ulexite (NaCaB₅O₆(OH)₆·5H₂O) / optB86b-vdW / effective isotropic shear modulus μ 19.6 GPa / polycrystalline Young's modulus E 50.8 GPa / Poisson's ratio (polycrystalline average) 0.295 / stiffness matrix element C11 83.6 GPa / stiffness matrix element C12 19.8 GPa / stiffness matrix element C13 22.5 GPa
cubic CsSnCl₃ (#221) / revPBE / enthalpy of formation -1.43 eV atom⁻¹
Be4Si2O7(OH)2 (Cmc21) / HSE / calculated VBM–CBM gap 7.74 eV
zincblende CuF / rev-vdW-DF2 / unit-cell parameter a 4.834 Å
KAg2PS4 (I-42m) / AM05 / unit-cell parameter a 6.495 Å / c-axis lattice parameter 8.488 Å; vs measured: a = 6.598, c = 8.155 Å (single crystal, 293 K, single-crystal X-ray diffraction)
AlB2-type ScB₂ / vdW-DF-cx / stiffness matrix element C33 380 GPa / stiffness matrix element C44 191 GPa / stiffness matrix element C66 227 GPa
bcc Fe (Im-3m) / HSE06+D3 / unit-cell parameter a 2.879 Å; vs measured: a = 2.866 Å (bcc, bulk)
Yb2Ti2O7 (Fd-3m) / GGA-PBEsol / bulk modulus B 189 GPa; vs measured: bulk modulus 219 GPa (high-pressure X-ray diffraction)
NiSO4·H2O (C2/c) / DFT-LDA (remark: in its own antiferromagnetic order) / net magnetic moment μ 0.00 μB/atom
TaMn2 (P63/mmc) / RPBE (remark: in its own antiferromagnetic order) / net magnetic moment μ 0.00 μB/atom
CsH₂PO₄ (#11) / r2SCAN0 / bulk modulus B 24 GPa
KIn(TeO₃)₂ (#62) / vdW-DF2 / mean atomic volume 17.7 A^3/atom; vs measured: volume 16.01 Å³/atom (298 K, diffraction)
rocksalt BaTe / r2SCAN+D3 / unit-cell parameter a 7.020 Å; vs measured: a = 6.999 Å (NaCl (B1) type)
double perovskite Sr₂YTaO₆ / r2SCAN0 / unit-cell parameter a 5.783 Å / b 5.855 Å / c-axis lattice parameter 10.027 Å / ∠(a, c) 125.03 °
hematite (Fe₂O₃) / BLYP / μ_spin(Fe) 3.32 μB; vs measured: ordered moment 5 μB (α, corundum, for Fe, approximate, neutron diffraction)
LiSrAlF₆ (#163) / rev-vdW-DF2 / mean atomic volume 12.9 A^3/atom